Calculated properties

## GeS (germanium monosulfide) (#63)
r²SCAN+D4 results
formation energy: -0.27 eV/atom
experimental value: GeS (orthorhombic, Pnma): formation enthalpy = -69 kJ/mol

## LiNbN$_{2}$ (#62)
r2SCAN results
density: 4.50 g/cm³
cohesive energy: 5.54 eV/atom

## Ca$_{5}$Y$_{2}$Te$_{7}$ (#139)
r²SCAN+rVV10 results
volume: 30.8 Å³/atom

## Hf(TeO$_{3}$)$_{2}$ (#14)
r²SCAN+rVV10 results
bulk modulus: 27 GPa

## Hg$_{3}$ZnAu$_{8}$O$_{16}$ (#81)
r²SCAN+rVV10 results
density: 11.71 g/cm³
cohesive energy: 3.25 eV/atom

## GaAl$_{2}$ (#129)
r²SCAN+rVV10 results
volume: 16.3 Å³/atom

## CdAs$_{2}$ (cadmium diarsenide) (#33)
r2SCAN results
density: 5.28 g/cm³
energy above competing phases: 7 meV/atom
cohesive energy: 2.41 eV/atom
experimental value: CdAs2 (I4122): density = 5.86 g/cm³ (293 K)

## ordered Hf$_{0.5}$Zr$_{0.5}$Cl$_{4}$ (#5), gap: HSE06, wavelength: 589, thickness: 500
r²SCAN+rVV10 results
calculated Kane energy of the transition across the least direct gap: 0.14 eV

## ZnGe$_{5}$As$_{2}$ (#115)
HSE06 results
net magnetic moment: 0.00 μB/atom

## LaPtSb (#216)
r2SCAN results
formation energy: -1.30 eV/atom

## Ca$_{2}$Ti$_{3}$O$_{8}$ (#12)
PBE0 results
calculated least direct gap: 5.46 eV
density: 3.67 g/cm³
energy above competing phases: -4 meV/atom

## Bi12WMo3Te2O36 (P1)
r2SCAN results
static dielectric constant: 46.4

## Mg$_{3}$ScTi$_{15}$N$_{20}$ (#160)
r2SCAN results
shear modulus: 199 GPa
Young's modulus: 476 GPa

## Ba$_{2}$AuP (#225), temperature: 300
r²SCAN+rVV10 results
lattice thermal conductivity in its best direction at 300 K by the Boltzmann equation in r2SCAN: 1.27 W/(m K)
mean lattice thermal conductivity with one isotope of each element at 300 K by the Boltzmann equation in r2SCAN: 1.27 W/(m K)
share of the heat-carrying phonons' scattering that is by four-phonon collisions at 300 K by the Boltzmann equation in r2SCAN: 14.7 %
free path beyond which half of the heat is carried at 300 K by the Boltzmann equation in r2SCAN: 5.3 nm
lattice thermal conductivity along a at 300 K by the Boltzmann equation in r2SCAN: 1.27 W/(m K)
lattice thermal conductivity along b at 300 K by the Boltzmann equation in r2SCAN: 1.27 W/(m K)

## Cs4KBaNi6O12 (P-1)
r²SCANh results
net magnetic moment: 0.00 μB/atom

## ScRu$_{2}$Ge$_{2}$ (#57)
r2SCAN results
largest atomic moment: 0.78 μB
magnetisation: 0.00 T
size of the spin polarisation at Fermi level: 0.00 %
lead of parallel spins over the best other order: -5 meV per magnetic atom

## Cu6HfTaTe7I (R3m), temperature: 300, bands: hse06, carriers: electrons, doping: 19
strained cells' levels (r²SCAN, without spin-orbit coupling) results
electrons' deformation potential: 0.6 eV

## NaCaHgBi (#216)
HSE06 results
calculated least direct gap: 0.31 eV

## CsCuO (Cmce)
r²SCAN+U results
volume: 24.3 Å³/atom
experimental value: CsCuO (Ama2): volume = 25.60 Å³/atom (diffraction)

## YSc$_{2}$Zr$_{2}$N$_{5}$ (#160)
r2SCAN results
density: 5.85 g/cm³
energy above competing phases: 27 meV/atom
states at Fermi level: 0.20 per eV per atom

## Sc$_{3}$AlO (#221)
PBEsol results
shear modulus: 72 GPa
Young's modulus: 178 GPa

## HgIn2Se4 (I-42m)
r2SCAN results
calculated band gap: 0.95 eV
experimental value: HgIn2Se4 (I-4): band gap = 1.45 eV

## Co$_{3}$P (tricobalt phosphide) (#63), (131) facet
r2SCAN results
surface energy: 1.88 J/m2

## WMoSe2S2 (P-6m2), (10-14) surface
r²SCAN+rVV10 results
remark: may be polar
surface energy: 1.21 J/m2